Calculated properties

According to PBEsol, ZnGeO3 (space group Cmcm) has a volume per atom of 9 Å³/atom.

According to MACE-MPA-0 (machine-learned potential), MnGe3Te4 (space group R-3m, rhombohedral) has a volume per atom of 27 Å³/atom.

At the r2SCAN+D3(BJ) level, decane (space group P-1, triclinic) (at a pressure of 2 GPa) shows a volume per atom of 6 Å³/atom. Measurements on C10H22 (P-1) at ambient pressure find a volume of 7.93 Å³/atom (150 K, diffraction).

According to OFR2, Pd2AuAgSn4 (space group P-3m1) has a volume per atom of 21 Å³/atom.